orthorhombic MgCdO₂ (Pmmn); DSH; computed band gap: 3.21 eV
cubic Ru₄NiPt₃P₄ (P4̄3m); HSE; longitudinal speed of sound in a polycrystal: 5.914 km/s; transverse speed of sound in a polycrystal: 3.064 km/s; elastic Debye temperature: 425.5 K
monoclinic Bi₂Se₂IBr (Pm), uniaxial strain ∥ [001]: +1.6%; HSE06+D3; lowest optical phonon at the zone centre (negative if imaginary): 38.29 cm⁻¹
orthorhombic In₅As₃Sb₂ (Imm2); HISS+SOC; computed band gap: 0.15 eV [measured: InAs0.6Sb0.4 (random alloy without CuPt ordering, F-43m): band gap = 0.12 eV (film, 13 K, photoluminescence)]
monoclinic SrCO₃ (P2₁/m); GGA-PBEsol; hole mass (harmonic mean over directions): 1.934 m_e; shear modulus (Hill average): 27.65 GPa; Young's modulus (Hill average): 72.13 GPa; highest zone-centre vibration of the computed cell: 1455 cm⁻¹; Poisson's ratio (Hill average): 0.304; longitudinal speed of sound in a polycrystal: 5.136 km/s [measured: SrCO3 (Pnma): shear modulus = 31 GPa (Brillouin scattering), longitudinal speed of sound = 5.3 km/s (isotropic average from Brillouin elastic constants)]
tetragonal Ba₄SbBiO (I4mm); r²SCAN; formation energy: -1.75 eV/atom
Sn2S2SeTe (P3m1), +1% uniaxial strain along [1-100]; MS0; density of states within about 0.2 eV of the Fermi level: 0.185 states/eV per atom
rhombohedral PbBrI (R3̄m), under an applied pressure of 3 GPa; TASK; computed band gap: 3.23 eV
tetragonal Rh₃Sn (I4/mmm), -1% equibiaxial strain in (100); rMS-RPBEl; density of states within about 0.2 eV of the Fermi level: 1.244 states/eV per atom; mean Fermi velocity: 2.159 10⁵ m/s
CdHg3Te4 (Pmm2); r²SCAN; lowest optical phonon at the zone centre (negative if imaginary): 17.37 cm⁻¹
hexagonal TiHf₄AlC₂ (P6̄m2); r2SCAN+SOC; volume: 16.6 Å³/atom
orthorhombic Cs₃Rb₃Zn₂HgTe₃ (Imm2); GGA-PBEsol; mean electronic relative permittivity: 6.724; long-wavelength refractive index (mean over directions): 2.593
tetragonal YCuNiP₂ (I4̄m2); PET-OMat-S (machine-learned potential); lowest optical phonon at the zone centre (negative if imaginary): 73.82 cm⁻¹
tetragonal W₂SO₅ (P4mm), +1% equibiaxial strain in (110); HSE (remark: doubtful: two programs disagree under PBEsol); lowest optical phonon at the zone centre (negative if imaginary): -93.11 cm⁻¹
tetragonal MgAlNS (P4/mmm); PET-OMat-S+D3(BJ) (machine-learned potential); elastic constant C44: 100.3 GPa; Poisson's ratio (Hill average): 0.189; longitudinal speed of sound in a polycrystal: 8.994 km/s; transverse speed of sound in a polycrystal: 5.572 km/s; elastic Debye temperature: 787.0 K
monoclinic Nb₃VSe₁₀ (Pm); rVV10; density: 5.016 g/cm³; mean distance to the nearest neighbour: 2.408 Å; lattice constant a: 8.251 Å; lattice constant b: 4.970 Å; lattice constant c: 9.040 Å; β of the conventional cell: 91.45 °